{"formula": "L12 In3Yb", "xc": "rev-vdW-DF2", "longitudinal speed of sound [km/s]": 3.10, "transverse speed of sound [km/s]": 1.81, "Debye temperature [K]": 205}
{"formula": "orthorhombic InLiS2", "xc": "r²SCANh", "theoretical least direct gap [eV]": 3.39, "expt.": "band gap 3.57 eV (orthorhombic, direct)"}
{"formula": "CaO2H2", "sg": "P-3m1", "xc": "B3LYP", "theoretical band gap [eV]": 6.07}
{"formula": "Re2P", "sg": "Pnma", "xc": "revPBE", "bulk modulus [GPa]": 292, "expt.": "bulk modulus 304 GPa (powder)"}